{"compound": "orthorhombic BAl3P2As2", "space_group": "Pmm2", "method": "DFT (PBEsol)", "remark": "doubtful", "mean high-frequency relative permittivity": 9.944, "direction-averaged lattice contribution to the thermal conductivity at room temperature [W/(m K)]": 25.12, "isotopically pure lattice thermal conductivity κ_pure at room temperature, averaged over x, y and z [W/(m K)]": 25.23, "long-wavelength index of refraction (isotropic average)": 3.154}
{"compound": "h-BN-type MgO", "system": "(11-20) plane strained biaxially by -1.5%", "method": "TPSSh", "mean atomic volume [A^3/atom]": 10.9, "experimental value": "unstrained MgO (Fm-3m): volume 9.34 Å³/atom (diffraction)"}
{"compound": "monoclinic CoCu2", "space_group": "C2/m", "system": "in the unit cell of IrCu2", "method": "PBEsol+SOC", "density of states N(E) averaged over approximately EF ± 0.2 eV [states/eV per atom]": 1.040, "maximum local spin moment [μB]": 1.667, "largest magnitude of the atomic orbital moment μL [μB]": 0.122}
{"compound": "rhombohedral Ta2W5", "space_group": "R-3m", "method": "OFR2", "density of states N(E) averaged over approximately EF ± 0.2 eV [states/eV per atom]": 0.378}
{"compound": "hexagonal K4Na2PAs", "space_group": "P-6m2", "method": "RPA@r2SCAN", "formation energy per atom [eV per atom]": -0.45}
{"compound": "wurtzite InP", "system": "biaxially strained by -2.4% in the (11-20) plane, cell otherwise fixed", "method": "WC", "calculated Eg (direct) [eV]": 0.851, "experimental value": "InP (P63mc): band gap 1.42 eV (nanostructure, 300 K, photoluminescence)"}
{"compound": "tetragonal KCo2P2", "space_group": "I4/mmm", "method": "r2SCAN meta-GGA", "calculated E_gap [eV]": 0.00}
{"compound": "MgO2", "space_group": "Pa-3", "system": "-3% biaxial strain in the (001) plane", "method": "GW (G0W0@HSE06)", "calculated Eg (direct) [eV]": 8.642, "experimental value": "MgO2 (Pa-3): optical gap 4.41 eV (nanostructure, UV-Vis absorption)"}
{"compound": "Sn3PtO8", "space_group": "Immm", "method": "r2SCAN meta-GGA", "vL (polycrystal) [km s⁻¹]": 6.630, "vt (polycrystal) [km s⁻¹]": 3.493, "Debye temperature derived from elastic moduli [K]": 509.9}
{"compound": "orthorhombic Na2PtS2", "space_group": "Immm", "method": "PET-OMAD-S (machine-learned potential)", "mean atomic volume [A^3/atom]": 19.7}
{"compound": "monoclinic MnFe2Co3", "space_group": "P2/m", "method": "rVV10+SOC", "density of states N(E) averaged over approximately EF ± 0.2 eV [states/eV per atom]": 1.445, "maximum local spin moment [μB]": 1.582, "largest magnitude of the atomic orbital moment μL [μB]": 0.039}
{"compound": "Ta2VRh", "space_group": "P4/mmm", "method": "optPBE-vdW", "density of states N(E) averaged over approximately EF ± 0.2 eV [states/eV per atom]": 0.878, "avg. Fermi velocity vF [10⁵ m/s]": 3.251}
{"compound": "orthorhombic In2Ga4PAs5", "space_group": "Pmm2", "system": "-1.2% axial strain in the [001] direction", "method": "DFT (PBEsol)", "remark": "without LO-TO splitting", "highest-frequency Γ mode without LO–TO splitting [cm-1]": 356}
{"compound": "monoclinic HgPb2Cl4", "space_group": "C2/m", "system": "in the unit cell of HgPb2Br4", "method": "HSE06 hybrid DFT", "calculated E_gap [eV]": 2.86}
{"compound": "monoclinic In2BiSbS2", "space_group": "Cm", "method": "r2SCAN+D3(BJ)", "smallest first-neighbour distance of indium [Å]": 2.558, "longest In–neighbour distance in the first coordination sphere [Å]": 2.857}
{"compound": "rhombohedral BaSrPtGa", "space_group": "R3m", "method": "DFT (PBEsol)", "remark": "doubtful", "intrinsic resistivity at 300 K [μΩ-cm]": 59.2}
{"compound": "β-CuCNS", "space_group": "P63mc", "system": "biaxially strained by +1% in the (10-10) plane, cell otherwise fixed", "method": "r2SCAN meta-GGA", "strain-induced change in total energy [meV per atom]": 1.822, "mean biaxial stress (tension positive) [GPa]": 1.676}
{"compound": "cubic NbIr3", "space_group": "Pm-3m", "system": "pressurized to 2 GPa", "method": "rSCAN", "mean atomic volume [A^3/atom]": 14.8, "experimental value": "NbIr3 (Pm-3m) at ambient pressure: volume 14.75 Å³/atom (diffraction)"}
{"compound": "CaO", "system": "applied [110]–[001] shear of +3%", "method": "HSE06+BSE", "binding energy of the lowest zero-momentum exciton [eV]": 0.479, "lowest optically allowed excitonic transition energy [eV]": 5.088, "index of refraction n at a wavelength of 589 nm accounting for electron-hole attraction": 2.025, "experimental value": "unstrained CaO (Fm-3m): refractive index 1.83 (at 589.3 nm, 293 K)"}
{"compound": "rhombohedral LiNbO3", "space_group": "R3c", "system": "(0001) plane strained biaxially by +1%", "method": "r2SCAN meta-GGA", "mean atomic volume [A^3/atom]": 10.7, "experimental value": "unstrained LiNbO3 (R3c): volume 10.55 Å³/atom (diffraction)"}
{"compound": "rhombohedral PbAl4Sb4S", "space_group": "R3m", "method": "r2SCAN meta-GGA", "electron band mass [mₑ]": 0.51}
{"compound": "trigonal SrCd2F6", "space_group": "P-31m", "method": "B3LYP+SOC", "calculated E_gap [eV]": 6.33}
{"compound": "tetragonal Nb2V2GeSi", "space_group": "P4mm", "method": "DFT (PBEsol)", "lowest q = 0 optical phonon frequency ν_opt (minus sign if imaginary) [cm-1]": 127.9}
{"compound": "cubic FrPbF3", "space_group": "Pm-3m", "method": "PET-MAD-S 1.6+D3(BJ) (machine-learned potential)", "mean atomic volume [A^3/atom]": 22.6}